Computed values

compound	symmetry	case	measured	functional	remark	result
YSc₂N₃	P3̄m1, No. 164	-	-	PBEsol	-	average volume per atom 12 Å3/atom
gallium monophosphide (GaP)	-	2D form	-	r2SCAN+D4	-	electron affinity (EA) 3.5 eV
BaGe₂V₂O₈	P3̄m1, No. 164	-	-	PBE+U	-	magnetization M 0.3 μ_B/atom
GaIn₂As₃	P3m1, No. 156	ordered P3m1 structure with 17% unlike-atom pairs	-	SCAN	doubtful: it includes the strain energy of another functional's geometry	configurational energy relative to the ordered P3m1 structure containing 33% unlike pairs -0.107 meV/atom
NbW2ReS8	Pmm2	-0.8% uniaxial strain along [001]	-	rev-vdW-DF2	-	a-axis length 3.186 Å; unit cell dimension b 12.40 Å; lattice constant c 5.468 Å; volumetric mass density 6.942 g/cm³; avg. NN distance r_NN 2.409 Å; minimum first-shell distance around Re 2.394 Å
GaS	-	sheet	-	HSE06	-	theoretical minimum direct band gap 3.845 eV
V₂CuNaO₆	C2/c, No. 15	-	-	PBE+U	-	ΔE_f -2.1 eV atom⁻¹
AuGaF4	Cmmm	-	-	PBE+D3(BJ)	-	average volume per atom 15 Å3/atom
Co3Au3PdZn	P4mm	-	-	LDA	doubtful: it includes the strain energy of another functional's geometry	ΔE_f 0.1 eV atom⁻¹
TaSbS5	I4mm	-	-	WC	-	DOS within ~0.2 eV of E_F 0.427 states/eV per atom
Zr₂HfO₆	C2, No. 5	-	-	PBE0@PBE	-	theoretical band-gap energy 6.9 eV
ordered Sn₀.₂₅Si₀.₇₅	Fmm2, No. 42	+1.5% equibiaxial strain in (010), other strain components zero	-	SevenNet-l3i5 (machine-learned potential)	without LO-TO splitting	ω_max(Γ) 406 cm-1
MgO	P42/mnm	-2% uniaxial strain along [001]	unstrained MgO (rocksalt, Fm-3m): band gap = 7.5 eV (approximate value)	PBE0@PBE	-	theoretical minimum direct band gap 5.872 eV
BiMnO3	P4mm	-	BiMnO3 (perovskite): density = 8.43 g/cm³ (from unit-cell volume)	PBE	-	volumetric mass density 8.229 g/cm³; avg. NN distance r_NN 2.038 Å; a-axis length 3.894 Å; lattice constant c 4.151 Å; ⟨d⟩ from the Mn site to its 5 NNs 1.961 Å
Co3Cu	I4/mmm	+1.6% biaxial strain in the (110) plane	-	AM05	-	magnetization M 1.2 μ_B/atom
Zr₂BaSrO₆	P4/mmm, No. 123	under uniaxial strain of -0.75% in the [100] direction	-	rigid-ion Morse (force field)	-	average volume per atom 15 Å3/atom
La2Ag4MgIn	P4/mmm	-	-	PBE	-	average volume per atom 24 Å3/atom
PtTiRb₄Cl₁₂	P3̄m1, No. 164	-	-	PBEsol	-	conduction-band effective mass 1.08 mₑ
ordered AlSe₀.₅S₀.₅	P6₃mc, No. 186	-	-	PBE+D3(BJ)	-	C13 9.76 GPa; C33 37.84 GPa; C44 8.64 GPa; Hill-averaged Poisson ratio 0.252
NbTiN₂	P4/mmm, No. 123	under uniaxial strain of -2% in the [100] direction	-	PBE	doubtful	E_strain 3.888 meV/atom
ordered Hf₀.₅Zr₀.₅Se₂	I4̄m2, No. 119	-	-	PBEsol+SOC	-	theoretical band-gap energy 0.0 eV
AlB₃N₄	Pmm2, No. 25	external pressure of 2 GPa	-	PBE+D3(BJ)	-	a-axis length 2.631 Å; unit cell dimension b 6.321 Å; lattice constant c 4.697 Å; volumetric mass density 2.454 g/cm³; avg. NN distance r_NN 1.496 Å; minimum first-shell distance around B 1.363 Å
rubidium germanium tribromide (RbGeBr₃)	Pm3̄m, No. 221	external pressure of 2 GPa	RbGeBr3 (Pna21) at ambient pressure: volume = 34.80 Å³/atom (diffraction)	PW91	-	average volume per atom 32 Å3/atom
KBiHf2O6	Pmm2	+3% uniaxial strain along [010], other dimensions held	-	PBE	doubtful	hole effective mass (harmonic mean over directions) 1.833 mₑ
BiTiBaNaO₆	F4̄3m, No. 216	-	-	AM05	doubtful	hole effective mass (harmonic mean over directions) 1.313 mₑ
RhRu	Cmmm, No. 65	-	-	PBE	-	DOS within ~0.2 eV of E_F 1.703 states/eV per atom; avg. Fermi velocity v_F 3.982 10⁵ m/s
Mn2OSe	R-3m	-	-	PBE+U	-	magnetization M 2.5 μ_B/atom
SnCd₃Sc₂O₈	Cm, No. 8	-	-	SevenNet-0+D3(BJ) (machine-learned potential)	-	average volume per atom 14 Å3/atom
ZnSn₄S₅	I4/mmm, No. 139	-	-	LAK	doubtful: it includes the strain energy of another functional's geometry	ΔE_f -0.5 eV atom⁻¹
Na4TiP2O9	Cmme	-	-	PET-OMAD-S (machine-learned potential)	-	average volume per atom 13 Å3/atom
BiSbTe₂	P3m1, No. 156	-	-	PBE+D3(BJ)	-	ΔE_f -0.1 eV atom⁻¹
AsNiO₃	R3̄c, No. 167	-	-	PBEsol	not the ground state	theoretical band-gap energy 0.0 eV